First-principles data

Calculations on the (100) face of Al<sub>2</sub>Cs<sub>3</sub>SbTe<sub>3</sub> (C2) with r2SCAN+rVV10 (remark: about 1.1 eV more on a face of like energy) yield a semilocal ionization energy of 2.11 eV and a semilocal EA of 0.37 eV. Calculations on tetragonal diplatinum silicide with r²SCAN yield a crystallographic density D<sub>x</sub> of 14.99 g/cm³, a cohesive energy of 6.11 eV atom⁻¹ and a total density of states (TDOS) at E<sub>F</sub> of 0.23 per eV per atom. In experiments on Pt2Si (I4/mmm), the density is 16.268 g/cm³ (X-ray). With r²SCAN, we obtain for TcMo<sub>3</sub>W<sub>24</sub>GeAs (P4mm) a ΔH<sub>f</sub> of -0.01 eV atom⁻¹. With r²SCAN, we obtain for the (0001) face of Sn<sub>3</sub>Ta<sub>2</sub>Ti<sub>4</sub>C<sub>4</sub> (P6<sub>3</sub>/mmc) (slab: large) a H adsorption energy (r2SCAN) of 0.07 eV. With r2SCAN+rVV10, we obtain for ZrY<sub>3</sub>N<sub>4</sub> (Cmmm) (remark: 100% if the elements aren't told apart) a relative area of the most exposed facet family in the Wulff construction of 67 %. With HSEsol, we obtain for LiLaAg15Ga8Al7Se32 (P1) an atomic volume of 24.4 Å3/atom. With r²SCAN, we obtain for Hf<sub>12</sub>O<sub>23</sub> (C2) a magnetization M of 0.00 Bohr magnetons per atom. With HSE06+D3, we obtain for tin monoxide (P4/ncc) an atomic volume of 18.9 Å3/atom. Experiment gives SnO (P4/nmm) a volume of 17.46 Å³/atom (diffraction). Calculations on the (001) face of ScYLa<sub>2</sub>O<sub>6</sub> (P2<sub>1</sub>/c) with r²SCAN yield a specific surface energy of 1.13 J m-2. Calculations on Sn<sub>2</sub>Ti<sub>2</sub>N (P-3m1) with r²SCAN yield a magnetization M of 0.00 Bohr magnetons per atom. With r²SCAN, we obtain for EuCu6HfSb6F42 (R-3) a ΔH<sub>f</sub> of -2.44 eV atom⁻¹. With r²SCAN, we obtain for Pt<sub>4</sub>W (I4/m) a K<sub>0</sub> of 297 GPa. Calculations on the (101) face of Ru<sub>2</sub>YB<sub>2</sub> (Fddd) with r²SCAN yield a specific surface energy of 2.10 J m-2. Calculations on Ga<sub>3</sub>FeO<sub>6</sub> (Ia-3) with r2SCAN+U yield an elastic shear modulus of 89 GPa and a Young's modulus of 234 GPa. Calculations on ZnTa15Si6N24 (P-62m) with r²SCAN yield a ΔH<sub>f</sub> of -1.21 eV atom⁻¹. With RPBE, we obtain for the (101) face of Co<sub>2</sub>TiScSi<sub>2</sub> (P2<sub>1</sub>/m) (remark: on (101), next to Co, Si and Ti) an E<sub>ads</sub>(dissociated N<sub>2</sub>, adjacent fragments, RPBE) of -0.57 eV.